| compound | space group | system | observed | functional | remark | volume [Å³ per atom] |
|---|---|---|---|---|---|---|
| SrCaCu2O4 | P4/mmm | +0.5% biaxial strain in the (001) plane | - | MACE-MPA-0 (machine-learned potential) | - | 12.9 |
| ordered CuIn0.5Ga0.5O2 | P2/m, no. 10 | - | - | MACE-MPA-0 (machine-learned potential) | - | 12.9 |
| La1 Mn1 Si1 | P4/nmm, no. 129 | ferromagnetic | - | PBEsol | - | 19.8 |
| hcp elemental iron | P63/mmc, no. 194 | [11-20] axis strained uniaxially by +3% | unstrained Fe (Im-3m): volume 11.78 Å³/atom (diffraction) | PBE | doubtful | 10.3 |
| Al2 Ce1 O6 Pb1 | R32, no. 155 | -2.4% (0001) biaxial strain | - | SevenNet-l3i5 (machine-learned potential) | - | 10.7 |
| In1 Li3 | Fm-3m, no. 225 | - | - | PET-MAD-S 1.6 (machine-learned potential) | - | 18.3 |
| Cl2 F4 K2 Ta1 | P4/mmm, no. 123 | - | - | LDA | doubtful: it relaxed to a cell whose proportions differ from the given one's by over 8% | 19.5 |
| As2 Ni4 Zr1 | P42/mnm, no. 136 | +2% (001) biaxial strain | - | PET-MAD-S 1.6 (machine-learned potential) | - | 13.4 |
| Sc2 Se1 Te2 | R-3m, no. 166 | - | - | rev-vdW-DF2 | - | 26.9 |
| Ni1 Re1 Sb1 | F-43m, no. 216 | - | - | PBEsol | - | 16.5 |
| sodium indium double tungstate | P2, no. 3 | - | NaInW2O8 (P2/c): volume 12.27 Å³/atom (diffraction) | PBE+U | - | 12.7 |
| Al1 Ga1 O3 | Cm, no. 8 | P = 10 GPa | - | PET-OMat-S (machine-learned potential) | - | 9.8 |
| Co7 Mo3 Nb3 | R3m, no. 160 | [0001] axis strained uniaxially by -2% | - | PBE | - | 13.0 |
| Ga1 Lu4 Nb1 O10 | Cc, no. 9 | - | - | PBE | - | 14.9 |
| Ge1 Zn5 | R32, no. 155 | - | - | PBE | - | 17.1 |
| cubic strontium titanium trioxide | - | - | volume 11.91 Å³/atom (diffraction) | PBE | - | 12.2 |
| Ta2NbN3 | R32 | -0.8% biaxial strain in the (10-10) plane | - | r2SCAN | - | 10.7 |
| Cu3 Pt1 Sn4 | P2/m, no. 10 | - | - | PET-OMAD-S (machine-learned potential) | - | 18.8 |
| Ba3 Cr1 Mn2 O9 | R3m, no. 160 | - | - | PBE+U | - | 13.5 |
| K2Pb2CS | P3m1 | - | - | PBE | - | 29.3 |
| Ba3 In2 O6 | I4/mmm, no. 139 | -0.8% (100) biaxial strain | unstrained Ba3 In2 O6 (I4/mmm): volume 17.33 Å³/atom (diffraction) | CHGNet 0.3.0+D3(BJ) (machine-learned potential) | - | 17.6 |
| Ga1 O3 Sc1 | Cm, no. 8 | - | - | PBE | - | 11.6 |
| kutnahorite (CaMnC2O6) | - | - | - | r2SCAN | - | 11.2 |
| Ge1 I2 La1 Y1 | R3m, no. 160 | - | - | PBE+D3(BJ) | - | 34.0 |